Calculated properties

compound & symmetry & system & theory & remark & result & lab value \\
\hline
Pb$_{2}$Si$_{4}$CGe$_{5}$ & P3m1 & at 6 GPa & r²SCAN+rVV10 & - & volume 19.6 Å³/atom & - \\
CaCo2Ge2 & I4/mmm & - & PBE & - & volume 16.5 Å³/atom & - \\
MgRuP$_{2}$ & R3m & - & SevenNet-0 (machine-learned potential) & doubtful: it relaxed to a cell whose proportions differ from the given one's by over 8% & lowest optical phonon at the zone centre (negative if imaginary) -60.98 cm⁻¹ & - \\
CsCl-type ruthenium monosilicide & - & - & PBEsol & without LO-TO splitting & top optical phonon 240 cm-1 & - \\
rutile tin(IV) oxide & - & (001)-plane biaxial strain: +0.8% & PBEsol & - & energy relative to the unstrained cell 1.178 meV/atom; mean in-plane stress, positive in tension 2.243 GPa & - \\
FeCo$_{3}$ & P4/mmm & - & r2SCAN & - & net moment 2.03 μB/atom & - \\
BiInTe$_{3}$ & - & freestanding sheet & WC & doubtful & electron affinity 4.12 eV & - \\
ZrTa$_{3}$Si$_{4}$ & Pmmm & - & PBE & - & theoretical band gap 0.00 eV & - \\
Ti$_{2}$NbVS$_{8}$ & Pmmm & [010]–[100] shear strain: +3% & PBE & - & net moment 0.09 μB/atom & - \\
W$_{2}$MoNbTe$_{8}$ & P3m1 & at 4 GPa & LDA & - & volume 23.0 Å³/atom & - \\
EuZrO2Cl2 & P4mm & - & PBEsol & - & energy of formation -2.82 eV/atom & - \\
cubic sodium metatantalate & - & at 8 GPa & PBE & - & volume 12.1 Å³/atom & NaTaO3 (Pm-3m) at ambient pressure: volume = 12.15 Å³/atom (diffraction) \\